DFT results

Within r2SCAN+U, Lu4GeMo3O14 (R3) is found to have a ΔHf of -2.91 eV per atom.
Within r2SCAN, Ta2Fe4InGa (P4/mmm, tetragonal) is found to have an elastic shear modulus of 94 GPa and an E-modulus of 236 GPa.
Within r2SCAN+U, CuNbO3F (P-1, triclinic) is found to have a magnetic moment per atom of 0.00 μ_B/atom.
Sn5Te7 (C2/m, monoclinic) was studied in r2SCAN+rVV10, where its magnetic moment per atom equals 0.00 μ_B/atom.
Within r2SCAN+U+rVV10, harmonic, K2WOF6 (Cm) is found to have a lowest q = 0 optical phonon wavenumber at the r2SCAN+U level (negative for an unstable mode) of 62 cm^-1, a max. phonon frequency at q = 0 (r2SCAN+U, without NAC) of 974 cm^-1, a lowest vibrational frequency among modes that double the unit cell (r2SCAN with Hubbard U, negative for an unstable mode) of -13 cm^-1, a wavenumber of the largest imaginary mode at the r²SCAN+U level (written as negative, 0 if absent) of -13 cm^-1 and a highest lattice vibrational frequency from r2SCAN with a Hubbard U correction of 996 cm^-1.
the CoNiPtSi6 (110) surface (Imm2, orthorhombic) (NSP calculation) was studied in r2SCAN, where its WF equals 4.88 eV.
TiSnCl6 (R-3, rhombohedral) was studied in r2SCAN+rVV10, where its elastic shear modulus equals 14 GPa and its E-modulus equals 36 GPa.
Within AMSET without the carriers' screening of phonons (r2SCAN's bands fitted to HSE06's, with spin-orbit coupling), BaCaSn (Pnma, orthorhombic) (temperature: 600, bands: hse06, carriers: electrons, doping: 19) is found to have a Seebeck coefficient calculated with AMSET at 600 K and an electron concentration of 10¹⁹ cm⁻³ of -259 μV/K, a maximum n-type power factor at 600 K (AMSET) of 6.7 μW/(cm K²), an n-type PF_max at 600 K (AMSET, best axis) of 13.5 μW/(cm K²), an n-type power factor anisotropy at 600 K (AMSET, best-axis peak over worst-axis value at the same doping) of 5.0 and a ZT at optimal n-type doping (T = 600 K, assumed κL) of 0.33.
The (100) surface of NiCd (P4/mmm) (no spin) was studied in r2SCAN, where its WF equals 3.94 eV.
Ba2Zn5O7 (Cmc21, orthorhombic) was studied in r2SCAN, where its static dielectric constant equals 13.8.
Within strained cells' levels (r2SCAN, without spin-orbit coupling), CuInSiTe4 (I-4, tetragonal) (temperature: 900, bands: hse06, carriers: electrons, doping: 19) is found to have an electron deformation potential of 0.9 eV.
Experiment gives Bi3(TeO6)(BO3) (P63) a volume of 13.97 Å³/atom (293 K, diffraction). Within HSE06, Bi3(TeO6)(BO3) (P63, hexagonal) is found to have an average volume per atom of 14.2 Å³/atom.